Simulation summary

PET-OMat-S (machine-learned potential) gives LaCuCoGe$_{2}$ (I-4m2, No. 119) a V/N of 18 Å³ per atom.
DFT (LDA) predicts that RbTaO$_{3}$ (rubidium tantalate) (Amm2, No. 38) (remark: doubtful) has a hole conductivity effective mass (directional harmonic mean) of 1.393 m_0.
DFT-PBE predicts that LaCu$_{2}$InO$_{4}$ (C2/m, No. 12) has a frequency of the lowest Γ-point optical mode (negative values denote imaginary frequencies) of 70.43 cm⁻¹.
DFT-PBE predicts that B2 W$_{0.5}$Mo$_{0.5}$ has a V/N of 16 Å³ per atom.
DFT (LDA) gives ZrTaNb$_{2}$N$_{4}$ (P3m1, No. 156) (-2.4% (0001) biaxial strain) a DOS within ~0.2 eV of E$_{F}$ of 0.183 states/eV per atom, a strain-induced change in total energy of 29.97 meV/atom and a mean in-plane stress (negative in compression) of -19.55 GPa.
HSE06@PBE gives SnS$_{2}$ (stannic sulfide) (I-42d, No. 122) a computed min. direct gap of 2.546 eV. Experimentally, SnS2 (P-3m1) has a smallest direct gap of 2.88 eV (optical measurement).
DFT (LDA) gives TlSbPF (R3m, No. 160) (-1.5% [1-100] uniaxial strain) (remark: doubtful: it relaxed to a cell whose proportions differ from the given one's by over 8%) a V/N of 21 Å³ per atom.
rev-vdW-DF2 predicts that Ge2NBr (Pmn21) has a conduction-band effective mass of 0.30 m_0.
PBE+D3(BJ) gives Sr$_{2}$NBr (strontium nitride bromide) (R-3m, No. 166) a ΔH$_{f}$ of -1.5 eV per atom.
DFT-PBEsol predicts that ordered Cd$_{0.5}$Zn$_{0.5}$S (P-4m2, No. 115) has a V/N of 22 Å³ per atom.
DFT-PBE gives M'-YTaO4 (P2/c) (started as P2/c) a computed band gap E$_{g}$ of 4.0 eV. In the lab, it shows a band gap of 5.1 eV (powder, absorption edge and luminescence excitation).
DFT-PBE predicts that YAlO$_{3}$ (yttrium monoaluminate) (Imma, No. 74) has a ΔH$_{f}$ of -3.3 eV per atom. Experimentally, YAlO3 (perovskite, Pnma) has a formation enthalpy of -1813.4 kJ/mol (298 K).
DFT-PBEsol predicts that breithauptite (NiSb) (P63/mmc) (-1% biaxial strain in the (0001) plane) has a V/N of 17 Å³ per atom. Experiment gives unstrained NiSb (P63/mmc) a volume of 17.22 Å³/atom (diffraction).
DFT-PBEsol gives Ti$_{3}$VO$_{8}$ (Cm, No. 8) (-1% (001) biaxial strain) a V/N of 11 Å³ per atom.
mBJ predicts that MnSiN$_{2}$ (manganese silicon nitride) (Pna2$_{1}$, No. 33) has a computed min. direct gap of 2.755 eV.
DFT-PBEsol predicts that Ag$_{3}$Cu$_{3}$In$_{2}$ (Pm, No. 6) has a V/N of 16 Å³ per atom.
MACE-MPA-0 (machine-learned potential) gives B32 LiCd a frequency of the lowest Γ-point optical mode (negative values denote imaginary frequencies) of 106.9 cm⁻¹.
PBE+D3(BJ) predicts that InSbPAs (Pmm2, No. 25) (remark: doubtful) has a mean Fermi velocity ⟨v$_{F}$⟩ of 6.167 10⁵ m/s.
PBEsol+D3(BJ) predicts that Sb (elemental antimony) (P6$_{3}$/mmc, No. 194) (remark: doubtful) has a DOS within ~0.2 eV of E$_{F}$ of 0.426 states/eV per atom and a total energy with respect to the Pm-3m structure of 81.59 meV/atom.
DFT-PBE predicts that ordered Sc$_{0.75}$In$_{0.25}$N (P2/m, No. 10) has a V/N of 12 Å³ per atom.
DFT-r2SCAN predicts that tiemannite (mercury(II) selenide) (+4.5% (001) biaxial strain) (remark: without LO-TO splitting) has a top zone-centre optical mode of 115 cm⁻¹. As measured, unstrained HgSe (F-43m) has a highest zone-centre phonon of 133 cm⁻¹ (90 K, Raman scattering).
MACE-MPA-0 (machine-learned potential) predicts that ordered Hf$_{0.25}$Ti$_{0.75}$Si (Pm, No. 6) has a V/N of 15 Å³ per atom.
DFT-PBEsol predicts that Ag$_{5}$InSnSb (Pmm2, No. 25) has a ΔH$_{f}$ of 0.0 eV per atom.
DFT-PBEsol predicts that NaMgAs (P4/nmm, No. 129) (-0.5% [100] uniaxial strain) has a frequency of the lowest Γ-point optical mode (negative values denote imaginary frequencies) of 89.26 cm⁻¹.
DFT-r2SCAN gives Cs2InAuBr6 (Fm-3m) a V/N of 34 Å³ per atom.
PW91 gives Ti$_{2}$ZrNbGe$_{2}$Si$_{6}$ (C222, No. 21) (+0.8% (010) biaxial strain) a computed band gap E$_{g}$ of 0.0 eV.
DFT (LDA) predicts that LaYCu$_{2}$Sb$_{4}$ (P4mm, No. 99) (remark: without LO-TO splitting) has a top zone-centre optical mode of 186 cm⁻¹.
DFT-PBEsol gives ScTaO4 (Cmc21) (at 5 GPa) a unit cell dimension a of 3.712 Å, a cell parameter along the b axis of 15.21 Å, a cell parameter along the c axis of 5.132 Å, a ρ$_{calc}$ of 6.647 g/cm3 and an average nearest-neighbour interatomic distance of 1.941 Å.
DFT-PBE gives rocksalt lanthanum monosulphide (remark: without LO-TO splitting) a top zone-centre optical mode of 252 cm⁻¹.
SevenNet-0 (machine-learned potential) predicts that LiMn6In3Sb3 (P-6m2) has a bulk modulus B of 64 GPa.
DFT-r2SCAN gives ordered MnGa$_{0.5}$Al$_{0.5}$Pb (P4mm, No. 99) (at the lattice parameters of Mn$_{2}$GaAlSn$_{2}$) an average nearest-neighbour interatomic distance of 2.648 Å and an average Pb-site bond length (9 nearest neighbors) of 2.936 Å.
PET-MAD-S 1.6+D3(BJ) (machine-learned potential) gives WS$_{2}$ (tungsten(IV) sulfide) (P6$_{3}$/mmc, No. 194) (-1.2% (0001) biaxial strain) (remark: without LO-TO splitting) a top zone-centre optical mode of 426 cm⁻¹. When WS2 (P63/mmc) is measured, the highest zone-centre phonon is 438 cm⁻¹ (at 300 K, by infrared reflectance, on a pressed pellet).